We ran DFT (PBEsol) on Al5BN6 [R3] (+1% (0001) biaxial strain, out-of-plane dimension fixed) and found that its mh* (harmonic average over directions) is 0.668 m0, its energy relative to the unstrained structure is 3.175 meV per atom and its ⟨σ∥⟩ (tension positive) is 5.394 GPa. We ran DFT (PBEsol) on Sr2SbVO6 [P4/mmm] and found that its net spin moment is 0.2 Bohr magnetons per atom. We ran DFT (PBEsol) on an ultrathin sheet of Al2SeS (biaxially strained in plane by +1%) and found that its lowest zone-centre optic mode frequency (negative when imaginary) is 70.11 cm⁻¹. When TiTaS4 [P-3m1] is calculated with rVV10, the electronic density of states near the Fermi level (within about 0.2 eV) is 0.365 states/eV per atom. When SrBiNO2 [I4/mcm] (at p = 5 GPa) is calculated with DFT (PBEsol), the a-axis lattice constant is 5.816 Å, the lattice parameter c is 8.370 Å, the calculated density is 8.037 g/cm³, the avg. NN distance rNN is 2.204 Å, the shortest N–neighbor distance in the first coordination shell is 2.092 Å and the d_max from N to its first coordination shell is 2.092 Å. We ran PBE+U on CdCuCoF6 [P-31c] and found that its calculated E_CBM − E_VBM over the mesh k-points only (may exceed the true Eg, taken as 0 if below 0.1 eV) is 0.00 eV. When CdZnSe2 [P-4m2] is calculated with PBEsol+D3(BJ), the calculated VBM–CBM gap is 0.8 eV. Measurements on CdZnSe2 (alloy, F-43m) find a band gap of 2.1 eV (experimental value quoted from Adachi's 2009 compilation). When Ti2NbN3 [C2/m] is calculated with DFT (r2SCAN), the electronic density of states near the Fermi level (within about 0.4 eV) is 0.426 states/eV per atom and the energy per atom referenced to the C2/m-ordered phase with 50% unlike pairs is -6.197 meV per atom. When LiNiO6I [P312] is calculated with HSEsol, the calculated Eg^dir is 2.915 eV. We ran DFT (r2SCAN) on K3W4O12 [Im-3m] and found that its atomic volume is 12 Å³/atom. When MoReS2Se2 [P-6m2] is calculated with r2SCAN+D3(BJ), the atomic volume is 19 Å³/atom. When RhAl3 [Pm-3m] (under uniaxial strain of +1% in the [111] direction) is calculated with DFT (PBEsol) (remark: without LO-TO splitting), the ω_max(Γ) is 372 cm⁻¹. When a sheet of ScSbSeTe2 (+2% biaxial strain in its plane) is calculated with DFT (PBEsol) (remark: doubtful), the ionization potential (IP) is 5.3 eV. We ran DFT (PBEsol) on RbAu4In6 [P-6m2] and found that its ΔEf is -0.3 eV per atom. We ran CHGNet 0.3.0 (machine-learned potential) on BaPd2Sb2 [P4/mmm] ((001) plane strained biaxially by +1%) and found that its lowest zone-centre optic mode frequency (negative when imaginary) is -33.18 cm⁻¹. When Na2TiWO6 [P4/mmm] is calculated with DFT (r2SCAN), the atomic volume is 12 Å³/atom. When AlNbO4 [Imm2] ((001) plane strained biaxially by +3%) is calculated with GLLB-SC, the effective mass of electrons is 1.74 m0. When LiNO3 [R-3c] (under uniaxial strain of +1% in the [11-20] direction) is calculated with DFT (PBEsol), the average Poisson strain is -0.218 %. We ran DFT-LDA on 10H-ZnS [P63mc] (-0.8% biaxial strain in the (10-10) plane) and found that its calculated Eg^dir is 1.966 eV. Experiment gives ZnS (sphalerite, F-43m) a band gap of 3.8 eV (p-type). When V2IrNiSi2 [R3m] is calculated with PET-OMat-S (machine-learned potential), the bulk elastic modulus is 175 GPa. We ran DFT-LDA on Ba2VSbO6 [P4/mmm] and found that its net spin moment is 0.1 Bohr magnetons per atom. We ran PBE+D3(BJ) on In3NPAs [P3m1] and found that its atomic volume is 23 Å³/atom. We ran optB88-vdW on Si4Ge3Sn [Cm] (remark: doubtful: the gap is so narrow that the bands may be crossed or inverted) and found that its calculated VBM–CBM gap is 0.1 eV. When Ti2TaNbO8 [Pm] is calculated with PET-OMat-S (machine-learned potential), the atomic volume is 12 Å³/atom.